DFT results

PET-OMAD-S (machine-learned potential) gives AgTa2 in No. 69 a formation energy of 0.15 eV/atom. DFT (LDA) predicts that NbS2Se4Ti2 in No. 156 (remark: doubtful: it includes the strain energy of another functional's geometry) has a formation energy of -1.12 eV/atom. DFT-r2SCAN gives BiMgPb2Sb in No. 36 a formation energy of -0.13 eV/atom. HSE06+D3(BJ) gives C4H6S4 in No. 14 a formation energy of -0.03 eV/atom. PET-MAD-S 1.6 (machine-learned potential) predicts that Lu3Sb2Te in No. 194 has a formation energy of -1.32 eV/atom. PET-MAD-S 1.6 (machine-learned potential) predicts that ZrCuAl in Imma has a formation energy of -0.45 eV/atom. PET-OMAD-S+D3(BJ) (machine-learned potential) gives SnGeSSe3 in P21/m (remark: doubtful: it relaxed to a cell whose proportions differ from the given one's by over 8%) a formation energy of -0.32 eV/atom. RPA@r²SCAN predicts that O3W in No. 167 has a formation energy of -2.10 eV/atom. As measured, O3W (P21/c) has a formation enthalpy of -842.9 kJ/mol. DFT-PBEsol predicts that Co4GePt4 in No. 139 has a formation energy of -0.13 eV/atom. LAK gives CSe2 in No. 64 (remark: doubtful: it includes the strain energy of another functional's geometry) a formation energy of 0.62 eV/atom. DFT-PBEsol gives Mg2SnTe5Zn2 in No. 119 a formation energy of -0.44 eV/atom. DFT-HSE06 gives Ti2SiMoC4 in P3m1 (remark: doubtful: it includes the strain energy of another functional's geometry) a formation energy of 0.00 eV/atom. r²SCAN+SOC predicts that CCa3 in No. 67 (remark: doubtful: it includes the strain energy of another functional's geometry) has a formation energy of 0.38 eV/atom. PET-OMat-S (machine-learned potential) predicts that Mg4SnS2Se3 in R-3m has a formation energy of -1.10 eV/atom. SCAN+rVV10 gives AlGaTe2 in No. 187 a formation energy of -0.37 eV/atom. MACE-MPA-0 (machine-learned potential) predicts that Si4Ge3Sn in Cmm2 has a formation energy of 0.06 eV/atom.